Crystal; Symmetry; Case; experiment; Functional; Remark; Result
Zr6Co7Sn16; Fm-3m; -; -; DFT (PBE); -; lattice constant a 13.18 Å
Ti3Co3Ge2Si; P-6; +1% biaxial strain in the (0001) plane; -; DFT (PBE); -; N(E) within ~0.2 eV of EF 0.835 states/eV per atom
Al4Sb3As; P-43m; -; -; PET-MAD-S 1.6 (machine-learned potential); -; "G_VRH 29.82 GPa; modulus of elasticity (Hill average) 75.60 GPa; C11 80.69 GPa; C12 41.01 GPa; C44 39.19 GPa"
Co3Sn2; R-3m; (0001) in-plane biaxial strain of +4.5%, no out-of-plane cell relaxation; -; DFT (PBE); doubtful; "strain energy Es 44.94 meV per atom; mean biaxial stress (tension positive) 8.943 GPa"
ordered MnSe0.5Te0.5; P-6m2; [0001] axis strained by -3.6%, remaining dimensions unchanged; -; DFT (PBEsol); -; "average Fermi velocity 3.016 10⁵ m/s; largest single-site spin moment (m_max) 3.530 μB; strain energy Es 8.961 meV per atom; axial stress under uniaxial loading (tensile positive) -3.399 GPa"
HfVSi4; Amm2; +6.75% shear, axes [100] and [010]; -; revPBE; -; N(E) within ~0.2 eV of EF 0.555 states/eV per atom
Sr2FeTeO6; Fm-3m; -; -; r²SCAN+rVV10; -; largest single-site spin moment (m_max) 3.872 μB
NdOCl; Cmme; -; -; DFT (PBEsol); -; "density 6.155 g/cm^3; average nearest-neighbor distance 2.562 Å; lattice constant a 5.576 Å; b lattice parameter 5.605 Å; c lattice constant 6.757 Å; average nearest-neighbor distance at the 18-coordinate Cl site 3.381 Å"
ordered Ge1.5Si1.5N4; Cc; (100) in-plane biaxial strain of +2%, no out-of-plane cell relaxation; -; r²SCAN+D3(BJ)-ATM; doubtful; directionally averaged hole effective mass (harmonic mean) 1.565 m0
Rb3K3Ag2O2; P-4m2; -; -; AM05; -; cell volume per atom 32.4 A^3/atom
KZnInH6; P-6m2; -; -; PBE+U; -; electron effective mass 0.49 m0
CdCr2P2O10; Fddd; -; -; PBE+U; -; magnetic moment per atom 0.27 μB/atom
LaBiRu2O6; P4/mmm; -; -; DFT (PBEsol); -; magnetic moment per atom 0.10 μB/atom
ZrSi3O8; P-4m2; +1.5% (001) biaxial strain; -; rigid-ion Morse (force field); -; "strain energy Es 2.477 meV per atom; mean biaxial stress (tension positive) 1.283 GPa"
h-BN; P6_3/mmc; -; C33 27 GPa (hexagonal layered, inelastic x-ray scattering), C44 7.7 GPa (hexagonal layered, inelastic x-ray scattering); rev-vdW-DF2; -; "C33 36.18 GPa; C44 3.91 GPa"
InB2N3; Cmc2_1; +0.75% (100) biaxial strain; -; DFT (PBEsol); -; "lattice constant a 2.771 Å; b lattice parameter 16.28 Å; c lattice constant 4.457 Å; density 5.896 g/cm^3; average nearest-neighbor distance 1.676 Å; shortest In nearest-neighbour distance 2.128 Å"